GeSi₆ in R3m, rhombohedral / SevenNet-0 (machine-learned potential) / V/N 20.8 Å^3/atom
MoReS₃Se in Pmm2, orthorhombic, +0.8% [010] uniaxial strain / rev-vdW-DF2 / V/N 18.3 Å^3/atom
MgAgN in Pnma, +0.8% uniaxial strain along [100] / PET-MAD-S 1.6 (machine-learned potential) / V/N 13.3 Å^3/atom
LaMnZn₂ in P4/mmm, tetragonal / CHGNet 0.3.0 (machine-learned potential) / V/N 20.2 Å^3/atom
O3-NaCoO₂, +2% [11̄00] uniaxial strain / PBEsol / V/N 9.4 Å^3/atom
TeMoO6 in Pmm2 / SevenNet-l3i5 (machine-learned potential) / V/N 14.3 Å^3/atom
CaPbHfTiO6 in Pm, at 12 GPa / LAK (remark: doubtful: the cells may differ in a second way, such as a distortion that only some of them made, so their differences needn't come from the stated change) / V/N 12.3 Å^3/atom
Sc₂O₂Se in I4̄m2, tetragonal / PBE / V/N 16.4 Å^3/atom
Mn₂FeCo in Pmm2, orthorhombic / PET-OMat-S (machine-learned potential) / V/N 10.4 Å^3/atom
ordered Mg₀.₅Cd₀.₅Se in P3m1, trigonal / PBEsol / V/N 27.2 Å^3/atom
SiO₂ in P4₁2₁2, tetragonal, at 6 GPa / non-SCC DFTB (tight binding) / V/N 10.3 Å^3/atom; vs measured: SiO2 (P3121) at ambient pressure: volume 12.58 Å³/atom (diffraction)
ordered SrZr₀.₅Ti₀.₅O₃ in I4/m, tetragonal, at 8 GPa / r2SCAN+rVV10 / V/N 12.3 Å^3/atom
Rb₂SiF₆ in Fm3̄m, cubic / SevenNet-0 (machine-learned potential) / V/N 17.7 Å^3/atom
In6P5As in R3 / vdW-DF-cx / V/N 26.6 Å^3/atom
A15 V₃Au / SevenNet-0 (machine-learned potential) / V/N 14.5 Å^3/atom; vs measured: V3Au (Pm-3m): volume 15.57 Å³/atom (diffraction)
Li2MnV3O8 in R3m, at 2 GPa, started as R3 / MACE-MPA-0 (machine-learned potential) / V/N 10.9 Å^3/atom
ordered Na₀.₅Li₀.₅Ta₀.₅Nb₀.₅O₃ in R3, rhombohedral, -0.5% [11̄00] uniaxial strain / PBE / V/N 11.7 Å^3/atom
NbMoN₂ in Imm2, orthorhombic, biaxially strained by +3% in the (001) plane / MACE-MPA-0 (machine-learned potential) / V/N 10.8 Å^3/atom
Ge₂Sc₂Te₅ in P3̄m1, trigonal / LDA / V/N 27.1 Å^3/atom
ordered Mg₀.₃₇₅Zn₀.₆₂₅O in Pm, monoclinic / SevenNet-0 (machine-learned potential) / V/N 12.3 Å^3/atom
LiCr₄Co₃O₁₂ in Im3̄, cubic / PBE+U / V/N 9.9 Å^3/atom
hcp Sr / PBE / V/N 55.3 Å^3/atom; vs measured: Sr (Fm-3m): volume 56.32 Å³/atom (diffraction)
cubic BaTiO₃ in Pm3̄m, cubic, biaxially strained by +0.8% in the (001) plane / r2SCAN / V/N 12.9 Å^3/atom; vs measured: unstrained BaTiO3 (Pm-3m): volume 12.86 Å³/atom (diffraction)
GeSi₂O₆ in C222, orthorhombic / PBE / V/N 14.9 Å^3/atom